Simulation summary

Ti$_{2}$CN(110) slab (P4/mmm), film 6.4 angstroms in thickness; GGA-PBEsol; surface energy γ 1.66 J/m²
SnPtSe$_{3}$S, 2D sheet; WC (remark: doubtful: it includes the strain energy of another functional's geometry); mixing energy relative to isostructural SnPtSe$_{4}$ and SnPtS$_{4}$ sheets 2.338 meV atom⁻¹
Rb$_{2}$Cs$_{2}$PCl (R$\bar{3}$m), Se replacing Cl, sublattice concentration 1/4; PBE+D4 (remark: doubtful); net μ$_{spin}$ per cell 0.000 μ_B; largest local spin magnetic moment μ$_{spin}$ 0.000 μ_B
L10 FePt (P4/mmm), (101) surface, 10.9 Å film; GGA-PBEsol; electronic density of states near the Fermi level (within about 0.2 eV) 0.846 states/eV per atom; spin polarisation in the vicinity of the Fermi level -50.53 %; largest local spin magnetic moment μ$_{spin}$ 2.961 μ_B
CuPt-ordered In$_{2}$PAs; PET-MAD-S 1.6+D3(BJ) (machine-learned potential); V/N 26.6 A^3/atom
GaAl$_{3}$Sb$_{2}$As$_{2}$ (Pm); r²SCAN; mean nearest-neighbour (NN) distance of antimony for a coordination number of 4 2.649 Å; mean nearest-neighbour (NN) distance of arsenic for a coordination number of 4 2.486 Å
Pt3Ni3Ge2Si (Pm); RPBE; V/N 14.2 A^3/atom
beta-Si$_{3}$N$_{4}$ (P6$_{3}$/m); PW91; calculated E$_{g}$ 4.23 eV [observed: Si3N4 (amorphous): band gap = 5.0 eV (298 K)]
perovskite BaZrS$_{3}$(100) slab, film 10.8 angstroms in thickness; GGA-PBEsol; calculated lowest direct bandgap 0.954 eV [observed: bulk BaZrS3 (Pnma): band gap = 1.78 eV (powder, diffuse reflectance)]
InGaNAs(11$\bar{2}$0) slab (P3m1), film 5.6 angstroms in thickness; PET-MAD-S 1.6 (machine-learned potential); surface energy γ 0.70 J/m²
ZrTa2C3 (Immm), (001) surface, 14.5 Å film; GGA-PBE; mean distance to the closest neighbouring atom 2.225 Å; vertical distance between the film's topmost and bottommost nuclei 12.95 Å; shortest interatomic contact 2.118 Å
La$_{4}$O$_{2}$Se$_{3}$S (Pmc2$_{1}$); SevenNet-l3i5 (machine-learned potential); V/N 25.4 A^3/atom
Li$_{2}$RuSb$_{2}$(010) slab (Cmcm), film 7.0 angstroms in thickness; GGA-PBEsol; work function φ 3.89 eV
InGaAlAs$_{3}$(010) slab (Cm), film 4.1 angstroms in thickness; revPBE; ionisation energy 5.14 eV
Hf3SnSe2S6, sheet; GGA-PBE; mean distance to the closest neighbouring atom 2.586 Å; height difference Δz between the highest and lowest atoms 3.299 Å; lattice parameter a 7.429 Å; cell parameter along the b axis 12.82 Å; mean nearest-neighbour (NN) distance of tin for a coordination number of 6 2.650 Å; mean nearest-neighbour (NN) distance of hafnium for a coordination number of 6 2.594 Å
MgSiO3 (R32), neutral Mg-on-Si antisite, 40-atom cell; GGA-PBE; net μ$_{spin}$ per cell 2 μ_B; largest local spin magnetic moment μ$_{spin}$ 0.256 μ_B
BiSbTe$_{3}$ (R3m), 2D sheet, 2-layer slab; PET-OMat-S+D3(BJ) (machine-learned potential); cleavage energy E$_{cl}$ 0.40 J/m²
In$_{2}$SeS (R3m); PBE+D3(BJ); lattice parameter a 3.957 Å; c-axis length 24.51 Å
Ge$_{5}$Si$_{2}$C(11$\bar{2}$0) slab (P3m1), film 7.5 angstroms in thickness; PET-OMAD-S (machine-learned potential); surface energy γ 0.91 J/m²
brookite TiO$_{2}$(010) slab (Pbca), film 4.6 angstroms in thickness; DFT-LDA (remark: doubtful: it includes the strain energy of another functional's geometry); surface energy γ 1.03 J/m² [observed: TiO2 (brookite, Pbca): mean surface energy = 1 J/m² (calorimetry)]
HfZrSe$_{2}$Te$_{2}$ (Pm), neutral Se self-interstitial, supercell size: 24 atoms, reference: pure elements; PBE+D3(BJ); formation enthalpy 1.78 eV
GaInAsBi (P3m1); DFT-LDA; V/N 29.0 A^3/atom
β-Hg(100) slab (I4/mmm), film 13.3 angstroms in thickness; GGA-PBEsol; surface energy γ 0.36 J/m²
WSSe (R3m), 2D sheet, 2-layer slab; PBEsol+D3(BJ)-ATM (remark: doubtful); ionisation energy 4.33 eV